DFT results

r2SCAN meta-GGA run on SrPdSi3 (I4mm) finished: lattice constant a = 4.312 Å, cell length c = 10.00 Å, theoretical density = 4.969 g/cm³, average nearest-neighbor distance = 2.611 Å, shortest interatomic distance d_min = 2.442 Å [measured: a = 4.296 Å (X-ray powder diffraction)]
HISS run on (001)-oriented tetragonal ScYN2 surface (I4_1/amd, no. 141), 11.6 Å thick film finished: electron affinity χ = 2.39 eV
optB88-vdW run on HfMoN (P4/nmm) finished: D(E) averaged from about 0.2 eV below to about 0.2 eV above EF = 0.378 states/eV per atom
DFT (PBEsol) run on orthorhombic SnGa2ZnN4 (Pmm2, no. 25), Va_N⁰ (next to 2 Ga and 2 Zn), 32-atom supercell finished: calculated max. energy gap near EF = 1.143 eV, calculated energy gap between occupied and unoccupied states = 0.000 eV
r2SCAN meta-GGA run on Fe2Nb2O7 (C2/m), (010) surface, 12.1 Å film finished: calculated bandgap energy = 0.59 eV
DFT-LDA run on monoclinic SnPO3F (stannous monofluorophosphate) (P2_1/c, no. 14), atomically thin sheet, 1L (remark: doubtful: it includes the strain energy of another functional's geometry) finished: heat of formation = -2.33 eV atom⁻¹
DFT (PBEsol) run on (100)-oriented monoclinic CuCaBaO3 surface (C2/m, no. 12), 12.4 Å thick film (remark: doubtful) finished: work function = 2.06 eV
HISS+SOC run on (11-20)-oriented rhombohedral SnAu2Sb surface (R3m, no. 160), 4.1 Å thick film finished: D(E) averaged from about 0.2 eV below to about 0.2 eV above EF = 0.336 states/eV per atom
TASK run on tetragonal InAu2Ti3 (P4/mmm, no. 123) finished: D(E) averaged from about 0.4 eV below to about 0.4 eV above EF = 0.643 states/eV per atom, spin polarisation in the vicinity of the Fermi level = 17.76 %, largest atomic spin magnetic moment = 1.182 Bohr magnetons
HSE06 hybrid DFT run on FeAs (iron monoarsenide), thin film exposing the (001) face, t ≈ 9 Å, outermost As atoms replaced with Sb (remark: doubtful) finished: work function = 4.85 eV
DFT (PBEsol) run on (10-10)-oriented hexagonal TlPdGd surface (P-62m, no. 189), 13.3 Å thick film finished: surface energy = 1.25 J m⁻²
r2SCAN meta-GGA run on hexagonal Sn2IrZr6 (P-62m, no. 189), In_Sn, 1 in every 6 substituted finished: D(E) averaged from about 0.4 eV below to about 0.4 eV above EF = 0.936 states/eV per atom
r2SCAN+SOC run on Pt4PdZn5 (P4/mmm), (110) surface, 4.0 Å film finished: D(E) averaged from about 0.2 eV below to about 0.2 eV above EF = 0.349 states/eV per atom
r2SCAN meta-GGA run on RuB2 (Pmmn), Nb substituting for Ru, 1 in 8 finished: lattice constant a = 2.893 Å, lattice constant b = 4.630 Å, cell length c = 4.076 Å, average nearest-neighbor distance at the 8-coordinate dopant site = 2.262 Å, change in cell volume per atom = 1.531 %
r2SCAN meta-GGA run on Ta3W2Mo3 (Immm), (100) surface, 6.4 Å film (remark: doubtful: the cells may differ in a second way, such as a distortion that only some of them made, so their differences needn't come from the stated change) finished: surface energy = 3.82 J m⁻²
DFT (PBEsol) run on Zr3RuFe2 (P4/mmm) finished: D(E) averaged from about 0.2 eV below to about 0.2 eV above EF = 0.493 states/eV per atom, spin polarisation in the vicinity of the Fermi level = 32.18 %, VRH shear modulus G = 67.40 GPa, isotropic Young's modulus in the Voigt–Reuss–Hill (VRH) scheme = 179.7 GPa, stiffness matrix element C11 = 308.3 GPa, stiffness matrix element C12 = 115.9 GPa